Computed values

PtAuZn2 in I4/mmm, No. 139; PBE; density 14.17 g/cm³; energy above competing phases 33 meV/atom; cohesive energy 3.06 eV/atom; states at Fermi level 0.34 per eV per atom
Cu2FeGaS4 in P2221, No. 17; r2SCAN; net moment 0.00 μB/atom
olivine-type Mg2SiSe4; r2SCANh; net moment 0.00 μB/atom
BePO3F in P2221, No. 17; r2SCAN+rVV10; net moment 0.00 μB/atom
TlHgF3 in Pm-3m, No. 221, compare: mixture; PBEsol against the same mixture; energy in PBEsol above the mixture of its competing phases 64 meV per atom
ε-NbN; r2SCAN; bulk modulus 333 GPa; vs measured: NbN (hexagonal epsilon-NbN, P63/mmc): bulk modulus = 360 GPa (powder, synchrotron XRD in diamond-anvil cell)
AlSb3O8 in C2, No. 5; r2SCANh; computed band gap 3.77 eV
GeP in P3m1; r2SCAN+D4; net moment 0.00 μB/atom
NiPtAl in C2/m, No. 12; PBE; energy of formation -0.73 eV/atom
La2MnGaO6 in C2/m, No. 12, double counting: following, kelvin: 600; PBEsol+DMFT at 600 K, paramagnetic; gap of the paramagnet by DMFT 1.7 eV; paramagnet's largest lasting local moment along one axis by DMFT 3.9 μB; largest instantaneous local moment along one axis by DMFT 3.95 μB
FeCrO3(PO4) in P1, No. 1; r2SCAN+U; density 3.33 g/cm³; energy above competing phases 22 meV/atom
CrAsS in P213, No. 198; r2SCAN; density 5.01 g/cm³; energy above competing phases 70 meV/atom; cohesive energy 3.71 eV/atom
K4CuO2I2 in Fmmm, No. 69; r2SCAN+rVV10; net moment 0.00 μB/atom
NaCo2O4H in P-3m1, No. 164; r2SCAN; volume 8.4 Å³/atom
Na23Tb3Mn10O36 in P1, No. 1; r2SCAN+U; energy of formation -2.10 eV/atom
FeTiSiO5 in Cc; PBEsol; volume 11.3 Å³/atom
Mo3S4 in R-3, No. 148; r2SCAN+rVV10; volume 19.0 Å³/atom; vs measured: volume = 18.99 Å³/atom (diffraction)
Tb2RuS4 in Pbam, No. 55; r2SCAN; energy of formation -1.71 eV/atom
LiIn2 in P63/mmc, No. 194; r2SCAN; density 5.43 g/cm³; energy above competing phases 30 meV/atom; cohesive energy 2.35 eV/atom; states at Fermi level 0.35 per eV per atom
ordered K0.5Na0.5VO3 in C2, No. 5; r2SCAN+U; volume 15.4 Å³/atom; vs measured: K0.5Na0.5VO3 (C2/c): volume = 15.07 Å³/atom (296 K, diffraction)
AgAu3O4 in P-1, No. 2; vdW-DF3-opt2; net moment 0.00 μB/atom
InGaSeS2 in Cmc21, No. 36; r2SCAN+rVV10; density 4.66 g/cm³; energy above competing phases -7 meV/atom; cohesive energy 3.68 eV/atom
LiZn2AlS4 in P-42m, No. 111; r2SCAN; computed band gap 3.36 eV
Cs2BeMn2Te4 in P42/nnm; HSE06; computed least direct gap 2.97 eV